{"formula": "GaN", "sg": "P42/mnm", "experimental value": "GaN (P63mc): volume 11.52 Å³/atom (diffraction)", "xc": "vdW-DF3-opt2", "volume [Å³/atom]": 12}
{"formula": "NbTi2AlB", "sg": "P4/mmm", "xc": "DFT-LDA", "volume [Å³/atom]": 15}
{"formula": "CdGeTeO6", "sg": "P312", "xc": "r2SCAN meta-GGA", "volume [Å³/atom]": 12}
{"formula": "RbAuS2", "sg": "P4/mbm", "xc": "r2SCAN meta-GGA", "volume [Å³/atom]": 27}
{"formula": "L12 ZrPt3", "sg": "Pm-3m", "experimental value": "volume 15.88 Å³/atom (diffraction)", "xc": "MS-PBEl", "volume [Å³/atom]": 16}
{"formula": "Hf2PtS6", "sg": "P-3m1", "case": "-1% uniaxial deformation along [11-20]", "xc": "rVV10", "volume [Å³/atom]": 22}
{"formula": "CuAl3P2Se2", "sg": "P-4m2", "xc": "PET-OMAD-S (machine-learned potential)", "volume [Å³/atom]": 21}
{"formula": "Ba2AlSi", "sg": "Amm2", "xc": "vdW-DF2", "volume [Å³/atom]": 37}